First-principles data

Ga5AlN4As2 in P3m1, on the lattice of Ga5AlN4P2 by HISS -> calculated band gap 0.00 eV
Fe2NiPt3 in C2/m, No. 12 by rev-vdW-DF2 (remark: doubtful: it includes the strain energy of another functional's geometry) -> formation energy -0.18 eV/atom
Ag4Al2Gd5Y in I4/mmm, No. 139 by SevenNet-0 (machine-learned potential) -> formation energy -0.36 eV/atom
Pd3PtAu2In6 in Immm by r²SCAN -> volume 18.3 Å³/atom
Cl4LiMgRb in I4mm, No. 107 by PET-OMat-S (machine-learned potential) (remark: without LO-TO splitting) -> highest zone-center phonon 439 cm-1
ScSn in Cmcm, No. 63 by HSE06 -> lowest optical phonon at the zone centre (negative if imaginary) 71.13 cm⁻¹
FO2Pd in C2221, No. 20, at the lattice parameters of NiO2F by PET-OMat-S (machine-learned potential) (remark: without LO-TO splitting) -> highest zone-center phonon 973 cm-1
C6Ge5W in C222, No. 21 by r2SCAN+SOC -> calculated band gap 0.00 eV
cubic double perovskite AlNbO6Sr2, (110) in-plane biaxial strain of +1%, no out-of-plane cell relaxation by PBEsol -> static dielectric constant 31.6 [expt.: unstrained AlNbO6Sr2 (Fm-3m): static permittivity = 18.7 (polycrystal, 90 K, capacitance bridge)]
Sc4Te7Se in Cm by HSE06 -> volume 26.3 Å³/atom
α-GeTe in R3m by optPBE-vdW -> volume 29.2 Å³/atom [expt.: GeTe (Fm-3m): volume = 27.16 Å³/atom (diffraction)]
CuNi4W in F-43m, No. 216 by TM -> volume 11.4 Å³/atom